Simulation summary

With PET-MAD-S 1.6 (machine-learned potential), we obtain for ordered BaZn2Al0.5Ga0.5Sn [Amm2, orthorhombic] a lowest zone-centre optic mode frequency (negative when imaginary) of 31.04 cm^-1.
With DFT (r2SCAN), we obtain for Hf2CuAs4 [P-4m2] a volume per atom of 18.2 A^3/atom.
With DFT-PBEsol, we obtain for Ge3Si [Pmma] (-1.5% biaxial strain in the (010) plane) a lowest zone-centre optic mode frequency (negative when imaginary) of 63.52 cm^-1.
Calculations on Cs2LiInF6 [P-3m1, trigonal] with DFT-PBEsol yield an E_f of -2.74 eV/atom.
Calculations on FeRh4Ge3 [P4/mmm] with PET-OMat-S (machine-learned potential) (remark: doubtful: the cell is unstable against strain in DFT) yield a c11 of 149.1 GPa, a c12 of 226.8 GPa, a c13 of 127.8 GPa, a c33 of 268.9 GPa and a c44 of 23.06 GPa.
With DFT-PBEsol, we obtain for Y2ZrN3 [I4/mmm] a near-Fermi-level density of states (DOS, window half-width ≈ 0.2 eV) of 0.184 states/eV per atom, a shear modulus (VRH average) of 145.4 GPa, a VRH Young's modulus of 350.3 GPa, a c11 of 381.6 GPa, a c12 of 124.3 GPa and a c13 of 86.04 GPa.
Calculations on KBeBr3 [Cmc21, orthorhombic] with MS1 yield a volume per atom of 32.6 A^3/atom.
With PBEsol+D3(BJ), we obtain for In2NSb [Pmc21, orthorhombic] an E_f of 0.15 eV/atom.
Calculations on Al3BP3Sb [P3m1, trigonal] with DFT-PBEsol yield a near-Fermi-level density of states (DOS, window half-width ≈ 0.2 eV) of 0.152 states/eV per atom.
Calculations on Cs2OsZnC6N6 [Fm-3m, cubic] with DFT (r2SCAN) yield an E_f of -0.31 eV/atom.
With DFT (r2SCAN), we obtain for LiCa2AgBr6 [R3, rhombohedral] a lowest zone-centre optic mode frequency (negative when imaginary) of 44.90 cm^-1.
With Tersoff (force field), we obtain for 21R-SiC (+1.2% [1-100] uniaxial strain) a strain energy per atom of 2.069 meV atom⁻¹ and a uniaxial normal stress (compression negative) of 5.332 GPa.
Calculations on SrCu2SiS4 [I-42m, tetragonal] with hybrid DFT (HSE06) yield an electron band mass of 0.47 m0.
Calculations on Au3Cu [I4/mmm, tetragonal] with TM yield a volume per atom of 15.8 A^3/atom. In experiments on Au3Cu (Pm-3m), the volume is 17.07 Å³/atom (diffraction).
With DFT (r2SCAN), we obtain for hexagonal MnCoGe [P63/mmc, hexagonal] (+2.4% (10-10) biaxial strain, out-of-plane dimension fixed) (remark: without LO-TO splitting) a highest optical phonon frequency at Γ of 269 cm^-1.
Calculations on Ag3Cu [Pm-3m, cubic] with r2SCAN+D3(BJ) yield an E_f of 0.09 eV/atom.
Calculations on Cu7P [Fm-3m, cubic] with DFT (r2SCAN) yield an E_f of 0.03 eV/atom.
With r2SCAN+SOC, we obtain for Ti2CN [P3m1, trigonal] a volume per atom of 9.8 A^3/atom.
With hybrid DFT (HSE06), we obtain for Mg2AgGaTe4 [I-42m, tetragonal] ([001] axis strained by +4.5%, remaining dimensions unchanged) a lowest zone-centre optic mode frequency (negative when imaginary) of 45.51 cm^-1.
With hybrid DFT (HSE06), we obtain for Bi4Se3O4 [Amm2, orthorhombic] ((010) in-plane biaxial strain of -2.4%) a lowest zone-centre optic mode frequency (negative when imaginary) of 27.77 cm^-1.
With HSE12s, we obtain for BaAl2S2Se2 [Cccm, orthorhombic] a θD from elastic constants of 251.6 K.
With SOGGA11, we obtain for TaAs [I41md] (remark: without LO-TO splitting) a highest optical phonon frequency at Γ of 243 cm^-1. Experimentally, it has a highest zone-centre phonon of 260.9 cm⁻¹ (non-centrosymmetric body-centred tetragonal, single crystal, 300 K, polarized Raman scattering).
With mBEEF, we obtain for K2PI5 [I4mm, tetragonal] an electron band mass of 0.53 m0.
With DFT-PBEsol, we obtain for MoCuAl [P4/nmm, tetragonal] a lowest zone-centre optic mode frequency (negative when imaginary) of 119.7 cm^-1, a phonon resistivity ρph perpendicular to c at T = 300 K of 18.39 micro-ohm cm, a c-axis ρe-ph at 300 K of 67.03 micro-ohm cm, an electron-phonon coupling parameter of 0.318 and a conduction-electron mean free path at 300 K of 8.380 nm.